Q: What does PET-OMAD-S (machine-learned potential) give for MoSiO$_4$ in No. 65?
A: The wavenumber of the lowest-lying optical phonon at the Brillouin zone centre (negative if imaginary) is 175.4 cm^-1.

Task: estimate the r2SCAN+D3(BJ) result for a sheet of TlGaSeTe in R3m (2 layers) (remark: doubtful).
Answer: electron affinity χ 3.77 eV

Q: What does PBEsol give for the (11-20) surface of MgFeO$_2$ in No. 166 (7.4 Å thick film)?
A: The DOS near E$_F$ (about ±0.2 eV) is 0.360 states/eV per atom, the spin polarization around the Fermi energy is -96.34 % and the largest atomic spin magnetic moment is 3.613 μB.

Q: What does r²SCAN give for dilead molybdate (Pb$_2$MoO$_5$) in No. 12?
A: The theoretical electronic band gap is 3.01 eV.
In the lab, it shows a band gap of 4.25 eV (single crystal, optical absorption edge).

Task: estimate the PET-OMAD-S (machine-learned potential) result for V$_{\mathrm{Ta}}$[0] in ditantalum silicide (Ta$_2$Si) in No. 140 (Si-rich environment, 24 atoms per supercell).
Answer: defect formation energy 2.10 eV

Task: estimate the PBE result for the (110) surface of NaCl-type sodium hydride (5.1 Å thick film).
Answer: film thickness measured between the outermost atomic centers 3.270 Å and shortest interatomic distance d$_{min}$ 2.334 Å

Task: estimate the PBEsol result for InGaS$_3$ in No. 9.
Answer: E$_{form}$ -0.61 eV per atom

Task: estimate the r²SCAN result for chalcopyrite ZnSnP2 in I-42d.
Answer: theoretical largest eigenvalue gap in the neighborhood of the Fermi level 1.269 eV and theoretical energy gap between occupied and unoccupied states 1.269 eV
Measurements on ZnSnP2 (I-42d) find a band gap of 1.66 eV (298 K, direct).

Task: estimate the PBEsol result for the (010) surface of chromium tantalate (CrTaO$_4$) in No. 65 (6.6 Å thick film).
Answer: surface formation energy 0.60 J m-2

Q: What does PBE give for the (010) surface of Sb$_2$SeTe$_2$ in No. 8 (4.2 Å thick film)?
A: The valence band maximum below the vacuum level is 4.98 eV.

Q: What does PBE give for the (100) surface of ZrO2 in Pca21 (13.3 Å film)?
A: The valence band maximum below the vacuum level is 7.19 eV.

Q: What does r²SCAN give for the (010) surface of NaLi$_2$Sc$_3$N$_3$Cl$_3$ in No. 8 (10.0 Å thick film)?
A: The theoretical electronic band gap is 2.80 eV.

Q: What does PBE+D3(BJ) give for ordered Sn$_{0.5}$Si$_{0.5}$O$_2$ in No. 113?
A: The theoretical largest eigenvalue gap in the neighborhood of the Fermi level is 1.527 eV and the theoretical energy gap between occupied and unoccupied states is 1.527 eV.

Task: estimate the PBEsol result for the (11-20) surface of In2Ga2AlP5 in R3m (4.0 Å film).
Answer: average distance from each atom to its closest neighbor 2.333 Å, film thickness measured between the outermost atomic centers 2.686 Å and shortest interatomic distance d$_{min}$ 2.283 Å

Task: estimate the MACE-MPA-0 (machine-learned potential) result for the (010) surface of HfZr$_2$N$_3$ in No. 12 (14.4 Å thick film).
Answer: surface formation energy 2.51 J m-2

Q: What does PBE give for the (100) surface of PtRu$_2$GaAl$_2$ in No. 65 (6.4 Å thick film)?
A: The average distance from each atom to its closest neighbor is 2.592 Å, the film thickness measured between the outermost atomic centers is 4.620 Å and the shortest interatomic distance d$_{min}$ is 2.573 Å.

Q: What does LAK give for BaSr$_3$BiSb in No. 44 (remark: doubtful: it includes the strain energy of another functional's geometry)?
A: The mixing energy relative to Ba$_4$BiSb and Sr$_4$BiSb in the I4mm structure is 53.20 meV atom⁻¹.

Q: What does PBEsol give for Hf$_3$NiSi$_4$ in No. 6?
A: The DOS near E$_F$ (about ±0.4 eV) is 0.473 states/eV per atom.

Task: estimate the PBEsol result for Sb substituting for Ge (site 2 of 3) in Ge3Si5 in Pm (1 in 12) (remark: doubtful).
Answer: energy of substitution 0.78 eV

Q: What does MACE-MPA-0 (machine-learned potential) give for the (100) surface of epsilon-Ag$_3$Sn in No. 59 (9.5 Å thick film)?
A: The surface formation energy is 0.58 J m-2.

Q: What does r2SCAN0+D4 give for BiSb$_3$STe$_2$Se$_3$ in No. 8?
A: The theoretical electronic band gap is 1.22 eV.

Q: What does LDA give for ScInAlN$_3$ in No. 107?
A: The theoretical electronic band gap is 0.82 eV.

Task: estimate the MACE-MPA-0 (machine-learned potential) result for InScGa$_2$O$_6$ in No. 146.
Answer: bulk elastic modulus 176 GPa

Task: estimate the PBEsol result for the (101) surface of thallium indium diselenide (TlInSe$_2$) in No. 140 (7.6 Å thick film).
Answer: valence band maximum below the vacuum level 4.84 eV